DFT results

BiSbSnZn (space group #160)
functional: r2SCAN+rVV10
mean atomic volume: 32 Å3/atom

ν-dysprosium borate (space group #2)
functional: r2SCAN
mean atomic volume: 11 Å3/atom

Ni8Ge2B3 (space group Pmmn)
functional: r2SCAN
mean atomic volume: 10 Å3/atom
experimental value: volume 10.26 Å³/atom (diffraction)

Co8GaGe7 (space group #146)
functional: r2SCAN
mean atomic volume: 12 Å3/atom

NbS8Ta2W (space group #44)
functional: rev-vdW-DF2
mean atomic volume: 19 Å3/atom

AsErOZn (space group #129)
functional: HSE06
mean atomic volume: 17 Å3/atom

Mn3NiZr2 (space group #194)
functional: r2SCAN
mean atomic volume: 16 Å3/atom

CoTc8 (space group #139)
functional: r2SCAN
mean atomic volume: 14 Å3/atom

BiSc3Te2 (space group #166)
functional: r2SCAN+D4
mean atomic volume: 26 Å3/atom

cubic potassium perchlorate (space group #216)
functional: r2SCAN
mean atomic volume: 17 Å3/atom
experimental value: volume 17.37 Å³/atom (diffraction)

Ra4Ir2O9 (space group P-3m1)
functional: r2SCAN
mean atomic volume: 17 Å3/atom

AlNi2Zn (space group #225)
functional: r2SCAN
mean atomic volume: 12 Å3/atom